DFT results

With rev-vdW-DF2, we obtain for metacinnabar (mercuric sulfide) an average volume per atom of 26.4 Å3/atom. Experiment gives it a volume of 25.05 Å³/atom (diffraction).
With r2SCAN meta-GGA, we obtain for BaAgAlF<sub>6</sub> (P312, no. 149) (at 3 GPa) an average volume per atom of 15.4 Å3/atom.